Compound & Space group & Case & Functional & Remark & Result & experimental value \\
\hline
HfZrGe$_2$O$_8$ & I-4m2, #119 & - & MACE-MPA-0 (machine-learned potential) & - & cell volume per atom 12.0 Å³/atom & - \\
IrO2 & P42/mnm & - & r2SCAN & - & a-axis length 4.487 Å; cell parameter along the c axis 3.162 Å; theoretical density 11.70 g/cm^3; mean nearest-neighbour distance 1.959 Å; shortest Ir–neighbor distance in the first coordination shell 1.959 Å; longest Ir–neighbour distance in the first coordination sphere 1.994 Å & a = 4.499, c = 3.146 Å (rutile), density 11.66 g/cm³ (tetragonal) \\
ordered Sn$_{0.1}$Si$_{0.9}$ & I-4m2, #119 & - & LAK & - & theoretical minimum direct band gap 0.795 eV & - \\
TaPt$_2$Te$_6$ & C2/m, #12 & at 1.5 GPa & r²SCAN+rVV10 & - & near-Fermi-level density of states (DOS, window half-width ≈ 0.2 eV) 0.444 states/eV per atom & - \\
HfWMo2N4 & C2/m & +2% biaxial strain in the (001) plane & PBE & - & near-Fermi-level density of states (DOS, window half-width ≈ 0.2 eV) 0.382 states/eV per atom; strain energy E$_s$ 17.74 meV/atom; avg. in-plane stress (+ = tension) 13.19 GPa & - \\
TiVO$_4$ & I-4m2, #119 & -3.6% uniaxial strain along [001] & MACE-MPA-0 (machine-learned potential) & - & strain energy E$_s$ 5.193 meV/atom; uniaxial stress σ (positive in tension) -3.958 GPa & - \\
SbBP$_2$ & P-4m2, #115 & - & PBE & - & near-Fermi-level density of states (DOS, window half-width ≈ 0.2 eV) 0.326 states/eV per atom; average Fermi velocity 7.690 10⁵ m/s & - \\
BaIn$_2$Al$_2$ & Imm2, #44 & - & SevenNet-l3i5 (machine-learned potential) & - & cell volume per atom 27.2 Å³/atom & - \\
alpha-GeTe & R3m & -0.8% biaxial strain in the (11-20) plane & PBEsol & without LO-TO splitting & top zone-centre optical mode 121 cm^-1 & unstrained GeTe (rhombohedral ferroelectric, R3m): highest zone-centre phonon 127 cm⁻¹ (Raman scattering) \\
WIr$_3$O$_8$ & C2/m, #12 & -1.5% biaxial strain in the (100) plane & PBEsol & - & a-axis length 9.358 Å; b 6.177 Å; cell parameter along the c axis 4.450 Å; theoretical density 11.47 g/cm^3; mean nearest-neighbour distance 1.957 Å; shortest O–neighbor distance in the first coordination shell 1.944 Å & - \\
Ta$_2$PSbS$_2$ & Cm, #8 & +2.25% shear strain between [010] and [100] & PBEsol & - & near-Fermi-level density of states (DOS, window half-width ≈ 0.2 eV) 0.341 states/eV per atom & - \\
FeB-type TiSi & - & +2% uniaxial strain along [010] & LDA & - & cell volume per atom 14.3 Å³/atom & - \\
Pb$_2$CGe & P3m1, #156 & - & LDA & - & theoretical electronic band gap 0.00 eV & - \\
Ta & Im-3m & - & PBE & - & a-axis length 3.321 Å; theoretical density 16.40 g/cm^3; mean nearest-neighbour distance 2.876 Å & a = 3.31 Å (bcc), density 16.67 g/cm³ (polycrystal, machined from rod) \\
Li$_9$P$_2$N & R-3m, #166 & +3% biaxial strain in the (10-10) plane & PBEsol & - & cell volume per atom 17.1 Å³/atom & - \\
cubic Li$_3$Bi & - & +2.4% biaxial strain in the (001) plane & PBE0@PBE & - & theoretical minimum direct band gap 2.202 eV & - \\